DFT-LDA run on HfTaCu [P4/mmm] finished: heat of formation = 0.05 eV/atom
BEEF-vdW run on Ti3Si4C7 [R3m] (remark: doubtful) finished: average electron effective mass = 0.83 m_0
PET-OMAD-S (machine-learned potential) run on rock-salt SrO [Fm-3m], +1.2% biaxial strain in the (110) plane finished: E_strain = 2.651 meV atom⁻¹, mean biaxial stress (tension positive) = 2.082 GPa
DFT (PBEsol) run on NaAuHPS4 [P1] finished: average high-frequency dielectric constant = 4.692, long-wavelength index of refraction (isotropic average) = 2.166
DFT (PBEsol) run on Hf3ScP4 [P3m1] finished: electronic density of states near the Fermi level (within about 0.2 eV) = 0.315 states/eV per atom, VRH shear modulus G = 88.31 GPa, Young's modulus (Voigt–Reuss–Hill average) = 218.8 GPa, second-order elastic constant C11 = 221.8 GPa, second-order elastic constant C12 = 82.11 GPa, second-order elastic constant C13 = 100.7 GPa
vdW-DF3-opt1 run on SrMgGa3 [I-4m2] finished: heat of formation = -0.44 eV/atom
DFT (PBEsol) run on Sc3Rh3Fe2CoCd3 [Imm2] finished: heat of formation = -0.21 eV/atom
HISS run on CdHg4Se2Te3 [I-4m2] finished: calculated min. direct gap = 0.448 eV, m_h* (harmonic average over directions) = 0.095 m_0
PET-OMAD-S+D3(BJ) (machine-learned potential) run on Al2Te5 [I4/m] finished: cell volume per atom = 28.2 Å³/atom
optB86b-vdW run on PtRhCu2 [Cmmm], on the lattice of PtAgCu2 finished: electronic density of states near the Fermi level (within about 0.2 eV) = 1.581 states/eV per atom, avg. Fermi velocity v_F = 2.490 10⁵ m/s, largest atomic spin magnetic moment = 0.000 Bohr magnetons
HSE06 hybrid DFT run on CrAu2 [Fmmm] finished: calculated bandgap = 0.00 eV
N12 run on silicon(IV) sulfide [P6_322] finished: cell volume per atom = 27.3 Å³/atom [measured: SiS2 (I-42d): volume = 21.34 Å³/atom (diffraction)]
DFT (PBEsol) run on MgRh5 [R32], +2.4% (0001) biaxial strain finished: electronic density of states near the Fermi level (within about 0.2 eV) = 1.465 states/eV per atom, E_strain = 18.98 meV atom⁻¹, mean biaxial stress (tension positive) = 8.536 GPa
PET-OMAD-S (machine-learned potential) run on In4GaAs5 [Imm2], -3% strain along [100], no Poisson relaxation finished: E_strain = 7.536 meV atom⁻¹, uniaxial stress σ (positive in tension) = -3.043 GPa
AM05 run on Ag2SnSb [Fm-3m] finished: electronic density of states near the Fermi level (within about 0.2 eV) = 0.329 states/eV per atom, avg. Fermi velocity v_F = 11.67 10⁵ m/s
MS-PBEl run on ScCuGa2 [R-3m] finished: cell volume per atom = 17.0 Å³/atom
SevenNet-l3i5 (machine-learned potential) run on TiV2C2 [Immm] finished: minimum optical phonon frequency ω_min at the Γ point (imaginary modes negative) = 181.0 cm^-1
rVV10 run on Hg4TeSe3 [Pm] finished: heat of formation = -0.07 eV/atom
r²SCAN+rVV10 run on Ta2CO [P4/mmm] finished: heat of formation = -0.94 eV/atom
WC run on LiZrIrPb [F-43m] finished: cell volume per atom = 17.3 Å³/atom
PET-OMat-S (machine-learned potential) run on ScAgIn [Amm2] finished: heat of formation = -0.35 eV/atom
WC run on Mn2NiPt9 [P-3m1] finished: calculated bandgap = 0.00 eV
DFT-LDA run on RbGaCl3 [C2/m] finished: m_h* (harmonic average over directions) = 2.481 m_0
HSE06 hybrid DFT run on Ba2Y2LiAg3 [I4mm] finished: heat of formation = -0.16 eV/atom
HSE06+D3(BJ) run on phosphorus(III) chloride [P-1] (remark: doubtful) finished: m_h* (harmonic average over directions) = 1.845 m_0
r2SCAN meta-GGA run on SrCa4O5 [C2/m], +0.8% (001) biaxial strain finished: E_strain = 1.343 meV atom⁻¹, mean biaxial stress (tension positive) = 1.829 GPa
HSE06 hybrid DFT run on MgCdS2 [P-4m2] finished: calculated bandgap = 3.03 eV
HSE06 hybrid DFT run on MgCdPbZnSe4 [I-4] finished: calculated bandgap = 1.96 eV
HISS run on CsTbS2 [P6_3/mmc] finished: calculated bandgap = 3.38 eV
MACE-MPA-0 (machine-learned potential) run on defect zinc-blende Si3P4 (remark: without LO-TO splitting) finished: highest optical phonon frequency at Γ = 439 cm^-1 [measured: Si3P4 (P-43m): highest zone-centre phonon = 494 cm⁻¹ (nanostructure, infrared absorption)]
r2SCAN meta-GGA run on Ga5Al3Sb8 [R3m] finished: calculated bandgap = 0.68 eV
r2SCAN meta-GGA run on CoPtCu10 [C2/m] finished: electronic density of states near the Fermi level (within about 0.4 eV) = 0.339 states/eV per atom, electron spin polarization in an energy window around E_F = -12.72 %, highest phonon frequency at q = 0 for the cell used in the calculation = 258.8 cm^-1, largest atomic spin magnetic moment = 1.905 Bohr magnetons, energy relative to the composition-weighted average of PtCu5 and CoCu5 in their Cmmm forms = 4.425 meV atom⁻¹